First-principles data

Q: What does HSEsol give for Co3Al2Si3O12 garnet?
A: The cell length a is 11.356 Å.
Experiment gives it a = 11.46 Å (diffraction).

Q: What does DFT-r2SCAN give for LiCrGe2O6 pyroxene?
A: The cell length a is 9.547 Å, the cell length b is 8.738 Å, the c lattice constant is 5.349 Å and the lattice angle β is 103.03 degrees.
When LiCrGe2O6 (P21/c) is measured, a = 9.792, b = 8.715, c = 5.335 Å (monoclinic pyroxene, low-temperature, 2 K, neutron powder diffraction, on the paper's own axes).

Q: What does r2SCAN0 give for Ba2YInSe5 in #36?
A: The cell length a is 4.276 Å, the cell length b is 18.977 Å and the c lattice constant is 13.417 Å.
In experiments on it, a = 4.252, b = 18.74, c = 13.271 Å (153 K, diffraction, on the paper's own axes).

Q: What does DFT (LDA) give for perovskite europium manganite?
A: The cell length a is 5.267 Å, the cell length b is 7.438 Å and the c lattice constant is 5.272 Å.
As measured, it has a = 5.866, b = 7.448, c = 5.34 Å (diffraction, on the paper's own axes).

Task: estimate the DFT (LDA) result for manganese bromide in #164.
Answer: cell length a 3.718 Å and c lattice constant 6.051 Å
Experimentally, MnBr2 (P-3m1) has a = 3.868 Å (CdI2 type).

Task: estimate the r2SCAN+rVV10 result for rock-salt EuTe in Fm-3m.
Answer: cell length a 6.507 Å
Experiment gives it a = 6.6 Å (NaCl type, 298 K).

Task: estimate the r2SCAN+D4 result for FeSi-type PtAl.
Answer: cell length a 4.865 Å
In experiments on it, a = 4.863 Å (FeSi type, powder XRD with LaB6 standard).

Task: estimate the LAK result for La5Si3 in #140.
Answer: cell length a 8.103 Å and c lattice constant 14.391 Å
In experiments on La5Si3 (I4/mcm), a = 7.953, c = 14.04 Å (Cr5B3 type).